Simulation summary

orthorhombic iodine in Cmce | r2SCAN0 | Debye temperature: 96.3 K [measured: Debye temperature 105 K (calorimetric, fit at T near theta/2)]
T′-neodymium cuprate in I4/mmm | r2SCAN0 (remark: without LO-TO splitting) | top optical phonon: 536 cm⁻¹ [measured: highest zone-centre phonon 510 cm⁻¹ (single crystal, 300 K, infrared reflectance)]
gamma′-trinickel aluminide in Pm-3m | MS2 | energy of formation: -0.43 eV per atom [measured: formation enthalpy -150.8 kJ/mol (α')]
monoclinic copper germanium sulfide, on the r2SCAN structure | HISS | calculated least direct gap: 1.67 eV [measured: band gap 1.59 eV (exciton photoluminescence)]
alpha-Li2IrO3 in C2/m | DFT (PBEsol) (remark: in its own antiferromagnetic order) | net moment: 0.00 μB per atom
AlB2-type scandium diboride | LAK | elastic constant C33: 404 GPa | elastic constant C44: 196 GPa | elastic constant C66: 240 GPa
Cu2NiSn in Fm-3m | B3LYP | volume: 14.5 Å³ per atom [measured: volume 13.26 Å³/atom (diffraction)]
rock-salt CoO in Fm-3m | vdW-DF-cx (remark: the mean of the levels into which its lower symmetry splits it; the same as its TO mode, since it is a metal in this method) | LO phonon at Γ: 369 cm⁻¹ [measured: zone-centre LO phonon 520 cm⁻¹ (rock-salt, neutron scattering)]